Task: estimate the GGA-PBE result for Cd6TeS3Se2 (space group Cm).
Answer: volume 29 A^3/atom

Experiment gives NiSi2 (Fm-3m) a volume of 13.17 Å³/atom (diffraction).
Task: estimate the GGA-PBEsol result for fluorite-type NiSi2.
Answer: volume 13 A^3/atom

Q: What does MACE-MPA-0 (machine-learned potential) give for Al2GaInO6 (space group R3, rhombohedral)?
A: The volume is 10 A^3/atom.

Task: estimate the PBE+D3(BJ) result for Ni2PClBr2 (space group Pmm2, orthorhombic).
Answer: volume 20 A^3/atom

As measured, Al (Fm-3m) has a volume of 16.60 Å³/atom (diffraction).
Q: What does EAM (force field) give for Al?
A: The volume is 16 A^3/atom.

Q: What does MACE-MPA-0 (machine-learned potential) give for HgGeSb2 (space group R3m, rhombohedral)?
A: The volume is 33 A^3/atom.

Task: estimate the GGA-PBE result for SnSi2GeO8 (space group P-1).
Answer: volume 9 A^3/atom

Q: What does MACE-MPA-0 (machine-learned potential) give for CSi4 (space group C2/m, monoclinic)?
A: The volume is 16 A^3/atom.

Q: What does r²SCAN give for Ga6PN5 (space group Cm)?
A: The volume is 13 A^3/atom.

Experiment gives Co2LaAs2 (I4/mmm) a volume of 17.21 Å³/atom (298 K, diffraction).
Q: What does GGA-PBE give for Co2LaAs2 (space group I4/mmm, tetragonal)?
A: The volume is 18 A^3/atom.

Experiment gives Ge (Fd-3m) a volume of 22.63 Å³/atom (298 K, diffraction).
Task: estimate the DFT-LDA result for Ge.
Answer: volume 22 A^3/atom

Task: estimate the GGA-PBE result for Ti3HfO8 (space group P1, triclinic).
Answer: volume 12 A^3/atom

Task: estimate the r²SCAN result for VSc4Zr2Te2 (space group Amm2, orthorhombic).
Answer: volume 22 A^3/atom

Experiment gives As2Se3 (P21/c) a volume of 25.62 Å³/atom (diffraction).
Q: What does PET-OMat-S+D3(BJ) (machine-learned potential) give for As2Se3 (space group P21/c, monoclinic)?
A: The volume is 24 A^3/atom.

Task: estimate the GGA-PBE result for Si4GeC3 (space group P-43m, cubic).
Answer: volume 13 A^3/atom

Q: What does GGA-PBEsol give for Sc2GeSiO7 (space group Cm, monoclinic)?
A: The volume is 12 A^3/atom.

Q: What does MACE-MPA-0 (machine-learned potential) give for InScO3 (space group R-3, rhombohedral)?
A: The volume is 13 A^3/atom.

Q: What does PBE+D3(BJ) give for TiPI (space group P3m1, trigonal)?
A: The volume is 23 A^3/atom.

Task: estimate the GGA-PBE result for Mg2GeSiN4 (space group Pc, monoclinic).
Answer: volume 11 A^3/atom

Task: estimate the PET-OMat-S (machine-learned potential) result for SnHfTeSSe2 (space group P1, triclinic).
Answer: volume 36 A^3/atom

Experimentally, AgLi (Pm-3m) has a volume of 15.90 Å³/atom (diffraction).
Task: estimate the PET-MAD-S 1.6 (machine-learned potential) result for AgLi (space group P63/mmc, hexagonal).
Answer: volume 16 A^3/atom

Task: estimate the GGA-PBE result for PbSi3C3Sn (space group Pm, monoclinic).
Answer: volume 16 A^3/atom

Task: estimate the GGA-PBEsol result for PbSnSi2S6 (space group R3, rhombohedral).
Answer: volume 26 A^3/atom

Q: What does r²SCAN give for VLu2AsO8 (space group I-4m2, tetragonal)?
A: The volume is 13 A^3/atom.

Task: estimate the PET-OMat-S (machine-learned potential) result for CoFeReTi (space group P4mm, tetragonal).
Answer: volume 13 A^3/atom

Q: What does PET-MAD-S 1.6 (machine-learned potential) give for MoWB4 (space group R3m, rhombohedral)?
A: The volume is 9 A^3/atom.

Q: What does DFT-LDA give for ZrSeTe (space group P3m1)?
A: The volume is 26 A^3/atom.

Measurements on NbN (Fm-3m) find a volume of 10.52 Å³/atom (diffraction).
Q: What does r2SCAN+D3(BJ)-ATM give for NbN (space group I41md, tetragonal)?
A: The volume is 11 A^3/atom.

Task: estimate the GGA-PBEsol result for HfSnSi2O8 (space group Fmm2).
Answer: volume 23 A^3/atom

When GaAgSe2 (I-42d) is measured, the volume is 24.26 Å³/atom (diffraction).
Task: estimate the MACE-MPA-0 (machine-learned potential) result for chalcopyrite GaAgSe2.
Answer: volume 26 A^3/atom

Task: estimate the PET-OMat-S (machine-learned potential) result for AlGaPSb (space group R3m, rhombohedral).
Answer: volume 25 A^3/atom

Q: What does SevenNet-0 (machine-learned potential) give for SnPb2SiO6 (space group R-3, rhombohedral)?
A: The volume is 12 A^3/atom.